RbGeSbBr6 (P312) | DFT (PBEsol) | bulk modulus: 11 GPa
SrHfIrAl (F-43m) | HSE06 hybrid DFT | calculated band gap: 1.23 eV
MgV2O6 (C2/m) | HSE12s+SOC | volume: 13.0 Å³/atom; vs experiment: volume 11.28 Å³/atom (diffraction)
Mg3Ni2Pd4Sb3 (Imm2) | DFT (PBEsol) | volume: 16.0 Å³/atom
Au4AgIn (C2/m), -0.8% uniaxial strain along [001] | r2SCAN meta-GGA | density of states within about 0.2 eV of the Fermi level: 0.287 states/eV per atom | energy relative to the unstrained cell: 0.200 meV/atom | uniaxial stress, positive in tension: -0.565 GPa
CaSnTe2 (R-3m) | PET-OMat-S (machine-learned potential) (remark: doubtful) | mean lattice thermal conductivity at 300 K: 1.880 W/(m K) | lattice thermal conductivity across the c axis at 300 K: 1.878 W/(m K) | lattice thermal conductivity along the c axis at 300 K: 1.884 W/(m K) | mean lattice thermal conductivity at 300 K with a single isotope of each element: 1.907 W/(m K)
Ta3Si2 (P4/mbm) | HSE06 hybrid DFT | density of states within about 0.4 eV of the Fermi level: 0.414 states/eV per atom | highest zone-centre vibration of the computed cell: 484.2 cm⁻¹
PdAuNiSn2 (P3m1), +0.5% biaxial strain in the (10-10) plane | r2SCAN meta-GGA | density of states within about 0.2 eV of the Fermi level: 0.372 states/eV per atom | energy relative to the unstrained cell: 0.260 meV/atom | mean in-plane stress, positive in tension: 0.557 GPa
ScRhPtPd (Pmmm) | HSE06 hybrid DFT | volume: 15.3 Å³/atom
Na2BiSbSe4 (P2/m) | DFT (PBEsol) | bulk modulus: 38 GPa
Ti4Cr (I4/m) | HSE06 hybrid DFT | formation energy: 0.21 eV/atom
InLaTe2 (R3m) | HSE06 hybrid DFT | volume: 38.1 Å³/atom
CaCd7O8 (P3m1) | r2SCAN meta-GGA | bulk modulus: 92 GPa
Li2YBiTe4 (P2/m) | DFT (PBEsol) | transverse speed of sound in a polycrystal: 1.849 km/s | elastic Debye temperature: 201.1 K
In5P4Sb (I-4) | BEEF-vdW | hole mass (harmonic mean over directions): 0.084 m_e
CdZn4SeTe4 (R3m), +2.4% biaxial strain in the (10-10) plane | HISS | calculated band gap: 1.38 eV
VPtGe (P2_1/m), +4.5% biaxial strain in the (100) plane | r2SCAN meta-GGA | volume: 15.0 Å³/atom
HfSnS4 (C2/c) | r2SCAN+rVV10 | mean electron effective mass: 0.60 m_e
MgZnO2 (P4/mmm), +3% uniaxial strain along [110], other dimensions held | DFT-LDA | energy relative to the unstrained cell: 6.901 meV/atom | uniaxial stress, positive in tension: 7.560 GPa
Mg2SeTe (P4/mmm) | GLLB-SC | calculated band gap: 2.27 eV
GaGeTe (C2/m), +1.5% uniaxial strain along [100] | r2SCAN+rVV10 | calculated band gap: 0.35 eV
BaScTe3 (C2/m) | r2SCAN meta-GGA (remark: doubtful: it relaxed to a cell whose proportions differ from the given one's by over 8%) | formation energy: -1.48 eV/atom
MgCd2ZnTe4 (R3m) | r2SCAN+SOC | mean electron effective mass: 0.12 m_e
MgCd2HgTe4 (Amm2) | r2SCAN meta-GGA | mean electron effective mass: 0.07 m_e